{"compound": "orthorhombic BaHgSe2 (barium mercury selenide)", "space_group": "Pmc21", "method": "PBE0", "computed band gap Eg [eV]": 2.21, "experiment": "band gap 1.56 eV (optical diffuse reflectance spectroscopy)"}